First-principles data

Formula  Symmetry  Case  Method  Remark  Result  measured
ordered W0.5Mo0.5SeTe  No. 187  neutral tungsten antisite on the molybdenum site, pure-element reservoirs, 24-atom supercell  r²SCAN+rVV10  doubtful: it includes the strain energy of another functional's geometry  formation energy 0.68 eV  -
MnC2O6  P21/c  sheet, 1 layer  r²SCAN+rVV10  -  computed band gap 2.05 eV  -
(001)-oriented CoGeNiSi surface  No. 4  13.8 Å thick film  DFT-PBEsol  doubtful: it includes the strain energy of another functional's geometry  surface energy 1.31 J/m2  -
AlGa4InSb6  No. 156  neutral gallium vacancy (site 1 of 4), periodic cell with 36 atoms  DFT-PBE  -  mean outward shift of the defect site's first shell of neighbours -0.298 Å; largest shift of a host atom 0.348 Å  -
(100)-oriented Al2N3Y surface  No. 11  5.6 Å thick film  DFT-r2SCAN  -  surface energy 3.13 J/m2  -
(10-10)-oriented wurtzite AlP surface  -  16.7 Å thick film  SevenNet-l3i5+D3(BJ) (machine-learned potential)  -  surface energy 1.05 J/m2  -
BN  No. 187  free-standing 2D crystal, N = 3 layers  rVV10  -  cleavage energy 0.48 J/m2  -
Ni2Pt  -  (001) slab, film thickness ~12 Å, {110}-oriented with respect to the parent cubic axes, Pd in place of the outermost Ni  DFT (LDA)  -  work function 5.29 eV  -
wurtzite OZn  -  -  HSE06@PBE  -  computed band gap 2.44 eV  band gap = 3.3 eV (adamantine, 300 K)
HfSnS2Se2  P3m1  neutral Sn-on-S antisite (next to 3 Sn), 24-atom cell  PBE+D3(BJ)  -  mean outward shift of the defect site's first shell of neighbours 0.045 Å; largest shift of a host atom 0.122 Å  -
(11-20)-oriented Ag2AlCu surface  No. 156  4.2 Å thick film  DFT-PBE  doubtful: it includes the strain energy of another functional's geometry  surface energy 1.10 J/m2  -
ordered Mg0.5Cd0.25Zn0.25O  No. 25  neutral zinc vacancy, periodic cell with 32 atoms  DFT-r2SCAN  doubtful: the moment doesn't fit the electron count, so bands are partly filled on this k-mesh  computed widest gap near the Fermi level 2.312 eV; computed gap between filled and empty levels 0.000 eV  -
ZnSiN2  P3m1  neutral N vacancy (next to 1 Si), 36-atom cell  DFT-PBEsol  -  computed widest gap near the Fermi level 0.587 eV; computed gap between filled and empty levels 0.079 eV  -
MoSi6W2  No. 21  -  DFT-PBEsol  -  formation energy -0.45 eV/atom  -
CNNbTa  No. 25  -  DFT-PBEsol  -  density of states within about 0.4 eV of the Fermi level 0.385 states/eV per atom  -
Al2NP  R3m  neutral N vacancy, 28-atom cell  DFT-PBEsol  -  mean outward shift of the defect site's first shell of neighbours 0.045 Å; largest shift of a host atom 0.570 Å  -
rock-salt InP  Fm-3m  (001) surface, 13.8 Å film  DFT (LDA)  -  work function 4.89 eV  InP (zincblende, F-43m): work function = 4.65 eV
In4Ga4S3Se5  Pm  -  DFT (LDA)  -  computed widest gap near the Fermi level 0.434 eV; computed gap between filled and empty levels 0.434 eV  -
NaSbTe2  No. 12  -  PBE0@PBE  -  computed band gap 1.77 eV  NaSbTe2 (alloy, Fm-3m): band gap = 0.47 eV
InGaP2  Pm  neutral In vacancy (site 2 of 3), 24-atom cell, from the pure elements  MACE-MPA-0 (machine-learned potential)  -  formation energy 2.66 eV  -
ordered In0.2Al0.8P0.4As0.6  No. 160  -  PET-MAD-S 1.6 (machine-learned potential)  -  elastic constant C44 33.86 GPa  -
(11-20)-oriented Si5Sn surface  No. 156  H-terminated 4.0 Å slab  DFT-PBEsol  -  distance between the film's outermost nuclei other than H 2.157 Å; shortest distance between two atoms other than H 2.338 Å  -
Ru2FeSn  Fm-3m  (110) surface, 6.5 Å film  DFT-r2SCAN  doubtful  work function 4.50 eV  -
(10-10)-oriented C8Cs surface  No. 191  17.2 Å thick film  PW91  -  work function 2.86 eV  -